DFT results

formula; space group; case; experiment; theory; remark; theoretical E_g (direct) [eV]
Ga2TeSe; R3m; -0.5% biaxial strain in the (0001) plane; GaTe0.5Se0.5 (alloy, monoclinic, C2/m): band gap = 1.8 eV (nanostructure, photoluminescence); PBE+D3(BJ); -; 0.371
fluorite-type BaCl₂; -; -; -; GW (G0W0 from PBE); -; 7.825
BN₂Sc; P3m1, no. 156; -; -; rSCAN; -; 2.432
PbGeCO6; P2; at 5 GPa; -; mBJ; -; 2.350
InGaSSe; P3m1; -; -; DFT-HSE06; -; 1.352
Ga3P2As; P3m1; -; -; PBE0@PBE; -; 2.808
Ga₂SSe; P3m1, no. 156; -; -; DFT (LDA); -; 0.746
MgSe₂Zn; R3m, no. 160; -; -; DFT-r2SCAN; -; 2.267
cubic BaO₃Ti; Pm3̄m, no. 221; -; band gap = 3.41 eV (thermal gap from high-temperature equilibrium conductivity (above 600 C), conductivity minimum vs PO2); revPBE; -; 1.989
Ruddlesden-Popper Ba₂O₄Sn; -; -; -; GW (G0W0 from PBE); -; 4.626
half-Heusler LiNZn; -; (110)-plane biaxial strain: +0.8%; unstrained LiNZn (F-43m): band gap = 1.91 eV (at an unstated temperature); PBE+D3; -; 0.637
Al₂As₂GaP; P3m1, no. 156; -0.75% axial strain in the [0001] direction; -; PBEsol+D3; -; 1.468
NbReS₈W₂; Pmm2, no. 25; +1.6% axial strain in the [001] direction; -; GFN1-xTB (tight binding); doubtful: it relaxed to a cell whose proportions differ from the given one's by over 8%; 0.824
BiO₄S₄Ta₂Y; -; isolated sheet; -; DFT-HSE06; -; 2.737
Mg₃O₄Zn; R3m, no. 160; -; -; DFT-PBE; -; 2.323
Cd₄HgMg₃Se₈; Pm, no. 6; -; -; DFT (LDA); -; 0.721
fluorite-type SnO2; Fm-3m; -; SnO2 (rutile, P42/mnm): band gap = 3.7 eV (0 K); LDA (VWN); doubtful: the gap is so narrow that the bands may be crossed or inverted; 1.533
BaSeTe; Fmmm, no. 69; (010)-plane biaxial strain: -1%; -; vdW-DF; -; 1.177
CaCNSb; R3m; on the lattice of CaCNAs; -; HSEsol; -; 1.082
hexagonal CdH₂O₂; -; (0001)-plane biaxial strain: +1%, cell clamped out of plane; -; HSE06@PBE; -; 3.682
Al₂N₇Sc₅; C2/m, no. 12; (001)-plane biaxial strain: -0.5%; -; WC; -; 1.211
KNbO₂S; P4mm, no. 99; (001)-plane biaxial strain: +1.5%; -; GW (G0W0 from PBE); -; 3.459
BeBrCl; Ima2, no. 46; -2% axial strain in the [001] direction; -; HSE06@PBE; -; 7.061
w-BN; -; (0001)-plane biaxial strain: +2.4%, cell clamped out of plane; BN (hexagonal (layered), P63/mmc): smallest direct gap = 6.42 eV (film, 300 K, photocurrent excitation spectroscopy); GW (G0W0 from PBE); -; 9.750